Compound	Space group	System	Theory	Remark	Maximum zone-center phonon frequency (no LO-TO splitting) [cm^-1]	experiment
Hg2Cd3Te5	I-4m2	-	r²SCAN	without LO-TO splitting	155	-
Hf4Nb3	I4/mmm	-	r²SCAN	without LO-TO splitting	174	-
PtLaGe3	I4mm	-	HSE06	without LO-TO splitting	243	-
wolframite-type MoNiO4	-	+1.2% uniaxial strain along [100]	HSE06	not the ground state; without LO-TO splitting	894	unstrained MoNiO4 (P2/c): highest zone-centre phonon = 852 cm⁻¹ (polycrystal, 295 K, Raman spectroscopy)
Zn2HfTiO6	R3	-	PBE0+SOC	without LO-TO splitting	779	-
Al2PBi	I-42d	-	r²SCAN	without LO-TO splitting	415	-
WVC2	Pmm2	-	MACE-MPA-0 (machine-learned potential)	without LO-TO splitting	606	-
Hf2ZrSe2Te4	P3m1	-1.6% uniaxial strain along [11-20]	r2SCAN+D3(BJ)	without LO-TO splitting	241	-
CdLiRbF6	P312	-	HSE03	without LO-TO splitting	450	-
NbP2	C2/m	-0.5% biaxial strain in the (001) plane	r²SCAN	without LO-TO splitting	443	-
Cd2Ge2PAs3	C2	-	PET-OMAD-S (machine-learned potential)	without LO-TO splitting	349	-
AgCu2Ru3	P3m1	-	MACE-MPA-0 (machine-learned potential)	without LO-TO splitting	222	-